formula & space group & method & remark & result & experiment \\
\hline
chalcopyrite zinc germanium arsenide & - & BLYP & - & isotropic shear modulus 34.3 GPa; polycrystalline Young's modulus E 83.4 GPa; isotropic transverse contraction ratio 0.215; C$_{11}$ 81.4 GPa; C$_{12}$ 32.2 GPa; C$_{13}$ 32.9 GPa & - \\
PrScO3 & Pnma & revPBE+D3 & 4f levels left out & computed direct gap E$_g$^dir 4.39 eV & band gap = 4.74 eV \\
monoclinic manganese tetraboride & P2$_1$/c & r2SCAN0 & in its own antiferromagnetic order & magnetization M 0.00 μ_B/atom & - \\
cubic titanium tetrabromide & Pa$\bar{3}$ & r2SCAN+D3 & - & average volume per atom 34.8 Å³/atom & volume = 35.67 Å³/atom (diffraction) \\
potassium chloride & - & HSE06+D3 & - & computed direct gap E$_g$^dir 6.68 eV & band gap = 8.7 eV \\
AsCNb$_2$ MAX phase & - & PBE0 & - & isotropic shear modulus 152 GPa; polycrystalline Young's modulus E 374 GPa; isotropic transverse contraction ratio 0.231; C$_{11}$ 393 GPa; C$_{12}$ 116 GPa; C$_{13}$ 165 GPa & - \\
AgAsSe2 & R-3m & r2SCAN+D4 & - & heat of formation -0.10 eV/atom & AgAsSe2 (phase not stated): formation enthalpy = -54.4 kJ/mol (298 K, EMF) \\
PbFCl-type strontium chlorofluoride & - & PBE0 & - & C$_{33}$ 69.1 GPa; C$_{44}$ 26.7 GPa; C$_{66}$ 28.4 GPa & C33 = 76.8 GPa (ultrasonic and Brillouin scattering), C44 = 28.7 GPa (ultrasonic and Brillouin scattering), C66 = 31.5 GPa (ultrasonic and Brillouin scattering) \\
D022 niobium trialuminide & - & vdW-DF2 & - & lattice parameter along the a axis 3.889 Å; lattice parameter c 8.753 Å & a = 3.845, c = 8.601 Å (diffraction) \\
AsCV$_2$ MAX phase & - & r2SCAN0 & - & Debye temperature T$_D$ 699 K & Debye temperature = 444 K (211 MAX phase, calorimetric) \\
monoclinic lead sesquioxide & P2$_1$/c & HSE06+D3 & - & heat of formation -0.93 eV/atom & formation enthalpy = -491.7 kJ/mol (298 K) \\
α-germanium monosulfide & - & r2SCAN0 & - & heat of formation -0.23 eV/atom & formation enthalpy = -69 kJ/mol (orthorhombic) \\
chalcopyrite cadmium germanium arsenide & - & BLYP & - & isotropic shear modulus 25.3 GPa; polycrystalline Young's modulus E 63.4 GPa; isotropic transverse contraction ratio 0.254; C$_{11}$ 68.0 GPa; C$_{12}$ 30.8 GPa; C$_{13}$ 31.9 GPa & shear modulus = 29.5 GPa, Young's modulus = 76.2 GPa, Poisson's ratio = 0.32, C11 = 94.5 GPa (chalcopyrite, single crystal, 290 K, ultrasonic wave velocity), C12 = 59.6 GPa (chalcopyrite, single crystal, 290 K, ultrasonic wave velocity), C13 = 59.6 GPa (single crystal) \\
quicklime & - & r2SCAN+D3 & - & highest phonon frequency as q → 0 including the nonanalytic term 574 1/cm; zone-centre longitudinal optic mode frequency 574 1/cm & zone-centre LO phonon = 585 cm⁻¹ \\
rhombohedral cuprous chromite & R$\bar{3}$m & PBE0 & without LO-TO splitting & maximum zone-center phonon frequency (no LO-TO splitting) 717 1/cm & highest zone-centre phonon = 703 cm⁻¹ (3-layer polytype, powder, Raman) \\
CeIr2 & Fd-3m & r2SCANh & - & heat of formation -0.89 eV/atom & - \\